Computed values

* MoCoIr2 (space group P4/mmm): RPA@r2SCAN formation energy per atom -0.16 eV per atom
* Hf₂AgN (space group P6₃/mmc, #194): OFR2 formation energy per atom -0.99 eV per atom
* MnP-type PtSi: vdW-DF-cx (remark: doubtful: it includes the strain energy of another functional's geometry) formation energy per atom -0.68 eV per atom; vs observed: formation enthalpy -120 kJ/mol (298.15 K)
* Nb2GaC (space group R3m): DFT (PBEsol) formation energy per atom -0.62 eV per atom
* MnAg₄ZnAl₂ (space group P4/mmm, #123): MS0 (remark: doubtful: it includes the strain energy of another functional's geometry) formation energy per atom -0.13 eV per atom
* Cu₃Sn (space group I4/mmm, #139): DFT (r2SCAN) formation energy per atom 0.07 eV per atom; vs observed: Cu3Sn (ε): formation enthalpy -31 kJ/mol (298 K)
* TaMnNi₂ (space group I4/mmm, #139): PET-OMat-S (machine-learned potential) formation energy per atom -0.21 eV per atom
* wurtzite-derived Mg₂PN₃: SevenNet-0 (machine-learned potential) formation energy per atom -0.99 eV per atom
* Mg4ZnHgAs4 (space group P3m1), 1 + 1 superlattice: hybrid DFT (HSE06) formation energy per atom -0.50 eV per atom
* Cu2AlGaO4 (space group P2/c), 2 + 2 superlattice: TPSS (remark: doubtful: it includes the strain energy of another functional's geometry) formation energy per atom -1.73 eV per atom
* LaAuAlGa₂ (space group Imm2, #44): hybrid DFT (HSE06) formation energy per atom -0.76 eV per atom
* PtMn₄ (space group I4/m, #87): DFT (PBEsol) (remark: not the ground state; doubtful) formation energy per atom -0.05 eV per atom
* PtAuIn3 (space group P2/c), 2 + 2 superlattice: PET-MAD-S 1.6 (machine-learned potential) formation energy per atom -0.40 eV per atom
* ZrTiSe2S2 (space group P2/m), 2 + 2 superlattice: TM (remark: doubtful: it includes the strain energy of another functional's geometry) formation energy per atom -1.40 eV per atom
* GaAlSeS, atomically thin sheet: PBEsol+D3(BJ) formation energy per atom -0.62 eV per atom
* MgYAu₂Zn₂ (space group P-3m1, #164): DFT (PBEsol) formation energy per atom -0.57 eV per atom